Simulation summary

crystal	symmetry	case	functional	volume [Å³ per atom]	observed
K$_{3}$TeF	Pm$\bar{3}$m	-1.2% biaxial strain parallel to (001)	PET-OMat-S (machine-learned potential)	29.7	-
HfWO5	Pmn21	-	SevenNet-l3i5 (machine-learned potential)	14.7	-
zirconium tetrachloride (ZrCl$_{4}$)	P2/c	at 8 gigapascals	r²SCAN+D3(BJ)	21.4	ZrCl4 (P2/c) at ambient pressure: volume 27.82 Å³/atom (diffraction)
SrAg2O2	I41/amd	-	MACE-MPA-0 (machine-learned potential)	17.6	-
PtCu3As2	P-4m2	-	MACE-MPA-0 (machine-learned potential)	15.2	-
ordered AlP$_{0.5}$As$_{0.5}$	P3m1	-	GFN1-xTB (tight binding)	21.4	-
MnGa2O4	Fd-3m	-	DFT (PBEsol)	10.7	-
Ru-Ir compound RuIr	R$\bar{3}$m	-	DFT (PBEsol)	13.7	-
hafnium germanate (HfGeO$_{4}$)	Cmmm	-	SevenNet-l3i5 (machine-learned potential)	11.2	HfGeO4 (I41/a): volume 10.34 Å³/atom (diffraction)
ordered SrHf$_{0.5}$Zr$_{0.5}$O$_{3}$	P4/mcc	-	MACE-MPA-0 (machine-learned potential)	14.2	-
Li4GeCO6	C2	-	r²SCAN+rVV10	9.6	-
Ca2HfZrS6	R3	at 4 GPa	DFT (PBE)	22.7	-
Si$_{7}$C$_{9}$	Pmm2	-	rVV10	13.9	-
ordered Si$_{0.5}$Ge$_{0.25}$Sn$_{0.25}$	P$\bar{4}$m2	+1.2% biaxial strain parallel to (001)	GFN1-xTB (tight binding)	25.2	-
ordered Zr$_{0.5}$Ti$_{0.5}$Ge	Pmmn	-	RPBE	18.4	-
tetragonal PbCdH4	P4/mmm	at 4 GPa	PET-OMAD-S (machine-learned potential)	11.3	-
AlB2-type MgB2	P6/mmm	-	r2SCAN meta-GGA	9.6	volume 9.68 Å³/atom (diffraction)
Ti2Ni2GeSi3	Pm	+1% uniaxial strain along [100]	MACE-MPA-0 (machine-learned potential)	13.9	-
ordered Sn$_{0.5}$Ge$_{0.5}$Se$_{0.5}$Te$_{0.5}$	P4/mmm	-	DFT (PBE)	27.7	-
AlB$_{3}$As$_{4}$	Pmm2	at 1 gigapascals	GFN1-xTB (tight binding)	17.1	-
Cu$_{3}$BrI$_{2}$	Cc	-	vdW-DF	28.3	-
Sr$_{2}$PbSnO$_{6}$ (strontium lead tin oxide)	I4/m	at 6 gigapascals	PBE+D3	13.8	-
ZrW4Ti3Si8	Pm	-1.5% uniaxial strain along [100]	DFT (PBE)	14.9	-
Zn5S4Se	Cm	-	PET-OMat-S (machine-learned potential)	20.8	-
HgNaAsS$_{3}$	Cc	-	PET-MAD-S 1.6 (machine-learned potential)	23.7	-
In	Im-3m	-	MACE-MPA-0 (machine-learned potential)	27.5	In (I4/mmm): volume 26.02 Å³/atom (diffraction)
Be3ZnSSe3	R3m	-	DFT (PBE)	18.0	-
In$_{7}$Te$_{10}$ (indium telluride)	R32	-1.2% biaxial strain parallel to (11$\bar{2}$0)	PET-MAD-S 1.6 (machine-learned potential)	36.8	unstrained In7Te10 (R32): volume 35.52 Å³/atom (diffraction)
HfPtS2Se2	Pm	-	PBE+D3(BJ)	20.9	-
KSrI$_{3}$ (potassium strontium iodide)	Pm$\bar{3}$m	at 1.5 gigapascals	PET-MAD-S 1.6 (machine-learned potential)	47.5	-
ordered Ga$_{0.5}$Al$_{0.5}$P$_{0.5}$Sb$_{0.5}$	R3m	-	DFT (PBE)	25.1	-
ordered ZnS$_{0.5}$Se$_{0.25}$Te$_{0.25}$	P3m1	ordered P3m1 structure with 30% unlike-atom pairs	DFT (PBEsol)	22.0	-